First-principles data

TPSS run on AgGaSeS in Pmm2, (1,1) superlattice finished: formation energy = -0.41 eV/atom
PET-MAD-S 1.6 (machine-learned potential) run on Ag₃Pt in Pm3̄m finished: formation energy = -0.02 eV/atom
AM05 run on CoPdB2 in Pmc21, 1 + 1 superlattice (remark: doubtful: it includes the strain energy of another functional's geometry) finished: formation energy = -0.20 eV/atom
SevenNet-0 (machine-learned potential) run on TiNiGeSi in Pm finished: formation energy = -0.48 eV/atom
r²SCAN+rVV10 run on HfNbSeSTe2 in P3m1, 2 + 2 superlattice finished: formation energy = -1.03 eV/atom
rev-vdW-DF2 run on Sn2ZnCdTe4 in P3m1, 1 + 1 superlattice finished: formation energy = -0.19 eV/atom
r2SCAN run on VRh3 in Pm-3m finished: formation energy = -0.42 eV/atom
PBEsol run on A15 Ta₃Ge finished: formation energy = -0.19 eV/atom
SCAN+rVV10 run on CdHgSe₂ in R3̄m finished: formation energy = -0.29 eV/atom
PBEsol run on C11b MoGe₂ finished: formation energy = -0.24 eV/atom
r2SCAN run on Hf2V4AsP in Amm2, 1 + 1 superlattice finished: formation energy = -0.72 eV/atom
PBEsol run on PtCu₃ in I4/mmm finished: formation energy = -0.13 eV/atom [experiment: PtCu3 (Pm-3m): formation enthalpy = -43.2 kJ/mol]
RPA@r²SCAN run on Y₂CuAgO₄ in P6̄m2, (1,1) superlattice finished: formation energy = -2.58 eV/atom
PBEsol run on BeCu₂SiS₄ in Amm2 finished: formation energy = -0.59 eV/atom
PET-OMat-S (machine-learned potential) run on Cs₄Cd₄P₂BiSb in P4mm, (1,1) superlattice finished: formation energy = -0.32 eV/atom
PET-OMat-S (machine-learned potential) run on Hf₆SnGeN₂ in C2/m, (2,2) superlattice finished: formation energy = -1.03 eV/atom
N12 run on InBiTeSe in R3m, (1,1) superlattice finished: formation energy = -0.26 eV/atom
PBEsol run on Ti₂TaNbBi₂ in P2₁/m, (2,2) superlattice finished: formation energy = -0.01 eV/atom
PBEsol run on La₂Lu₂SiGeO in I4mm, (1,1) superlattice finished: formation energy = -1.43 eV/atom
LDA run on post-perovskite CaIrO₃ (remark: doubtful: it includes the strain energy of another functional's geometry) finished: formation energy = -2.09 eV/atom
rMS-RPBEl run on Y₂MoO₂ in I4/mmm finished: formation energy = -1.60 eV/atom
r²SCAN+rVV10 run on ScTaIr₂Sb₂ in Pmn2₁ (remark: doubtful: it includes the strain energy of another functional's geometry) finished: formation energy = -0.90 eV/atom
r²SCAN+rVV10 run on NiZnGa in P42/mmc (remark: doubtful: it includes the strain energy of another functional's geometry) finished: formation energy = -0.28 eV/atom
PBEsol run on Zr2Mn2Zn6CuHg in R3m, 1 + 1 superlattice finished: formation energy = -0.09 eV/atom
r²SCAN+rVV10 run on MnNiS₂ in P4̄m2 finished: formation energy = -0.51 eV/atom
r2SCAN run on TaWCo8Cu2 in P-4m2, 1 + 1 superlattice (remark: doubtful: a missing or small moment may come from starting with too little spin, or none) finished: formation energy = 0.19 eV/atom
revTPSS run on ScCo2AlGa in Cmmm, 1 + 1 superlattice (remark: doubtful: it includes the strain energy of another functional's geometry) finished: formation energy = -0.28 eV/atom
SCAN+rVV10 run on CuSiAsS in R3m (remark: doubtful: it includes the strain energy of another functional's geometry) finished: formation energy = -0.36 eV/atom
RPA@r²SCAN run on TaNi in Pmma finished: formation energy = -0.13 eV/atom
PET-MAD-S 1.6 (machine-learned potential) run on B2 RhGa in Pm-3m finished: formation energy = -0.74 eV/atom [experiment: formation enthalpy = -146.4 kJ/mol (powder, high-temperature direct synthesis calorimetry)]
HSE06 run on La₂Pd₄Sb₂AsP in P4̄m2, (1,1) superlattice finished: formation energy = -1.13 eV/atom
PET-OMat-S (machine-learned potential) run on Ca₄Zn₂Al in R3̄m finished: formation energy = -0.17 eV/atom